{"compound": "Ti₆NbRu₅", "space_group": "No. 71", "method": "r²SCAN", "atomic volume [Å3/atom]": 15}
{"compound": "Na₂LaYS₄", "space_group": "No. 10", "method": "r²SCAN", "atomic volume [Å3/atom]": 24}
{"compound": "CoRu₄Ir", "space_group": "No. 38", "method": "r²SCAN", "atomic volume [Å3/atom]": 13}
{"compound": "MgPtZn", "space_group": "No. 189", "method": "r²SCAN", "atomic volume [Å3/atom]": 17}
{"compound": "AgBiO(AsO₄)", "space_group": "No. 15", "method": "r²SCAN", "atomic volume [Å3/atom]": 15}
{"compound": "MgScInTe₃", "space_group": "No. 63", "method": "r²SCAN+rVV10", "atomic volume [Å3/atom]": 30}
{"compound": "LiYCdBr₆", "space_group": "No. 163", "method": "r²SCAN+rVV10", "atomic volume [Å3/atom]": 29}
{"compound": "Yb₅Sn₃", "space_group": "No. 140", "method": "r²SCAN", "atomic volume [Å3/atom]": 30}
{"compound": "Pd₄AgP", "space_group": "No. 15", "method": "r²SCAN", "atomic volume [Å3/atom]": 16}
{"compound": "Cs2VBr4F2", "space_group": "C2/m", "method": "r²SCAN+U+rVV10", "atomic volume [Å3/atom]": 29}
{"compound": "C₁₀H₄F₂O₂S", "space_group": "No. 62", "method": "r²SCAN+rVV10", "atomic volume [Å3/atom]": 11, "observed": "volume 11.22 Å³/atom (120 K, diffraction)"}
{"compound": "Sc₄Pt₂ZnGa", "space_group": "No. 166", "method": "r²SCAN", "atomic volume [Å3/atom]": 18}
{"compound": "Cs₄IrH₆", "space_group": "No. 167", "method": "r²SCAN+rVV10", "atomic volume [Å3/atom]": 27}
{"compound": "K2TlTe2", "space_group": "Ibam", "method": "r²SCAN+rVV10", "atomic volume [Å3/atom]": 40}
{"compound": "Zr₂Co", "space_group": "No. 62", "method": "r²SCAN", "atomic volume [Å3/atom]": 19, "observed": "Zr2Co (I4/mcm): volume 18.62 Å³/atom (diffraction)"}
{"compound": "KMoO(P₂O₇)", "space_group": "No. 14", "method": "r²SCAN+U", "atomic volume [Å3/atom]": 14, "observed": "volume 14.26 Å³/atom (diffraction)"}
{"compound": "Rb₃Al₂Bi₃", "space_group": "No. 63", "method": "r²SCAN+rVV10", "atomic volume [Å3/atom]": 39}
{"compound": "Ca₂Pd₂Cu", "space_group": "No. 43", "method": "r²SCAN", "atomic volume [Å3/atom]": 21}
{"compound": "Na₃Tm₂BiTe₆", "space_group": "No. 12", "method": "r²SCAN+rVV10", "atomic volume [Å3/atom]": 31}
{"compound": "C₉H₇I₂Mo", "space_group": "No. 2", "method": "r²SCAN+rVV10", "atomic volume [Å3/atom]": 13, "observed": "volume 13.57 Å³/atom (291 K, diffraction)"}
{"compound": "β-beryllium", "method": "r²SCAN", "atomic volume [Å3/atom]": 8, "observed": "Be (P63/mmc): volume 8.11 Å³/atom (diffraction)"}
{"compound": "L12 NbCo₃", "method": "r²SCAN", "atomic volume [Å3/atom]": 12}
{"compound": "ZnNi₂IrO₆", "space_group": "No. 146", "method": "r²SCAN+U", "atomic volume [Å3/atom]": 10}
{"compound": "CaAgAlF₆", "space_group": "No. 163", "method": "r²SCAN", "atomic volume [Å3/atom]": 14}